DFT results

Calculations on BaYMn2O5 (P4/mmm) with r2SCAN yield a largest atomic moment of 3.54 μB, a magnetisation of 0.00 T, a size of the spin polarisation at Fermi level of 0.0 % and a lead of parallel spins over the best other order of -138 meV per magnetic atom. Experimentally, BaYMn2O5 (P4/nmm) has an ordered moment of 2.91 μB (for Mn, powder neutron diffraction) and a saturation moment per atom of 0.1056 μB (powder, magnetization).
Calculations on TaU$_{2}$C$_{3}$ (R-3m) with r2SCAN yield a largest atomic moment of 1.21 μB, a magnetisation of 0.00 T, a size of the spin polarisation at Fermi level of 0.0 % and a lead of parallel spins over the best other order of -11.3 meV per magnetic atom.
With r²SCAN+U+rVV10, we obtain for MnTlF$_{4}$ (C2/c) (remark: the magnetic order is undecided) a largest atomic moment of 3.29 μB, a magnetisation of 0.53 T and a lead of parallel spins over the best other order of 0.0 meV per magnetic atom. Measurements on MnTlF4 (phase not stated) find an ordered moment of 3.13 μB (for Mn, 1.34 K, neutron powder diffraction).
With r2SCAN, we obtain for Mn$_{2}$LiTeO$_{6}$ (Pc) a largest atomic moment of 4.03 μB, a magnetisation of 0.00 T and a lead of parallel spins over the best other order of -25 meV per magnetic atom.
With r²SCAN+U+rVV10, we obtain for WLiN$_{2}$Cl$_{4}$ (I-4) a largest atomic moment of 1.33 μB and a magnetisation of 0.21 T.
With r2SCAN, we obtain for MAX-phase GaCr$_{2}$N a largest atomic moment of 2.20 μB, a magnetisation of 0.00 T, a size of the spin polarisation at Fermi level of 0.0 % and a lead of parallel spins over the best other order of -158 meV per magnetic atom. In experiments on it, the ordered moment is 1.56 μB (for Cr, 6 K, neutron powder diffraction).
With r²SCAN+U, we obtain for Fe$_{2}$B$_{3}$O$_{8}$H (Fmm2) a largest atomic moment of 3.96 μB, a magnetisation of 0.00 T and a lead of parallel spins over the best other order of -41.9 meV per magnetic atom.
Calculations on NbEuLi$_{4}$N$_{4}$ (P2/m) with r2SCAN yield a largest atomic moment of 6.05 μB, a magnetisation of 0.00 T and a lead of parallel spins over the best other order of -1 meV per magnetic atom.